DFT results

| formula | symmetry | experimental value | method | result |
|---|---|---|---|---|
| Ba2LaAsO6 | Fm-3m | - | HSE06 hybrid DFT | calculated energy band gap 5.65 eV |
| GaPO4 | I-4 | GaPO4 (P3121): electronic permittivity 2.57 (optical) | r2SCAN meta-GGA | high-frequency dielectric constant ε∞ 2.41 |
| Bi1 Nb1 O6 Sr2 | Pc | - | r2SCAN, an upper bound | stabilisation energy of the polar phase relative to the non-polar reference 0.9 meV per atom; energy barrier for polarization reversal 0.9 meV per atom |
| Na4Zr3S14 | C2/c | - | r2SCAN+rVV10 | magnetic moment per atom 0.00 Bohr magnetons per atom |